First-principles data

Co2Mn (P-3m1), (0001)-oriented surface, 11.9 Å film by PBEsol (remark: doubtful) → work function Φ 5.0 eV
L10 iron platinum (P4/mmm) by LDA (VWN) → density of states within about 0.2 eV of the Fermi energy 0.686 states/eV per atom, mean Fermi velocity ⟨v_F⟩ 4.850 10⁵ m/s, spin polarization around the Fermi energy -28.89 %, largest atomic spin magnetic moment 2.806 μ_B; vs expt.: ordered moment = 2.8 μB (for Fe, by neutron diffraction, on a bulk sample)
ordered AlP0.75As0.25 (Cm), (010)-oriented surface, 3.9 Å film by HSE06@PBE → calculated lowest direct bandgap 3.085 eV
ordered W0.5Mo0.5N (P3m1) by PBEsol → lattice parameter along the a axis 2.835 Å, unit-cell edge length c 11.41 Å